C₂HfSi (P-4m2, #115), (001) biaxial strain, ε = +1% by PBEsol -> bulk modulus 167 GPa
full-Heusler AlFe₂V by PBEsol -> bulk modulus 240 GPa
GaScN2 (R-3m) by PBEsol -> bulk modulus 218 GPa
ordered CdTe₀.₂₅S₀.₇₅ (P-43m, #215) by PBEsol -> bulk modulus 55 GPa
ordered Ge₀.₅Si₀.₅C (P-4m2, #115) by PBEsol -> bulk modulus 204 GPa
AgBr (F-43m) by PBEsol -> bulk modulus 37 GPa; vs measured: AgBr (Fm-3m): bulk modulus = 40.6 GPa
ordered La₃Al₀.₅In₀.₅N (Fm-3m, #225) by PBE -> bulk modulus 66 GPa
HfSSi (P4/nmm, #129) by PBEsol -> bulk modulus 149 GPa
BeS₃Zn₂ (P3m1, #156) by PBEsol -> bulk modulus 83 GPa
zincblende AsGa, external pressure of 2 GPa by PBEsol -> bulk modulus 79 GPa; vs measured: AsGa (cubic, F-43m) at ambient pressure: bulk modulus = 75 GPa
smithsonite (CO₃Zn), external pressure of 10 GPa by PBEsol -> bulk modulus 180 GPa; vs measured: CO3Zn (R-3c) at ambient pressure: bulk modulus = 124 GPa (compression equation of state)
AlB2-type B₂Ta (P6/mmm, #191), external pressure of 9 GPa by PBEsol -> bulk modulus 356 GPa; vs measured: B2Ta (AlB2-type hexagonal, P6/mmm): bulk modulus = 336.3 GPa (powder, equation of state from high-pressure X-ray diffraction)
CNbTa (P-3m1, #164), 2/2 superlattice by r2SCAN -> bulk modulus 252 GPa
AsLi₃ (Fm-3m, #225) by PBEsol -> bulk modulus 40 GPa
AlPPt₅ (P4/mmm, #123) by PBEsol -> bulk modulus 250 GPa
BiCs₃ (Fm-3m, #225) by PBEsol -> bulk modulus 10 GPa
Ga₂S₃ (R-3c, #167) by PBEsol -> bulk modulus 95 GPa; vs measured: Ga2S3 (Cc): bulk modulus = 49 GPa (powder, high-pressure X-ray diffraction data of Lai et al.)
O₄SiSn₂ (Fd-3m, #227) by PBEsol -> bulk modulus 132 GPa
zincblende AlP, under +2.4% shear between [110] and [001] by PBEsol -> bulk modulus 87 GPa; vs measured: unstrained AlP (F-43m): bulk modulus = 95 GPa
ClH₃K₄ (Pm-3m, #221) by PBEsol -> bulk modulus 17 GPa
PbFCl-type FISr by PBEsol -> bulk modulus 20 GPa
hexagonal B₂Mg by PBEsol -> bulk modulus 153 GPa; vs measured: bulk modulus = 155 GPa (hexagonal B2Mg (AlB2 type), powder, 300 K, synchrotron x-ray diffraction in diamond anvil cell)
AlCMoNb (P-6m2, #187) by PBEsol -> bulk modulus 194 GPa
RuRh (P4/mmm) by PBEsol -> bulk modulus 323 GPa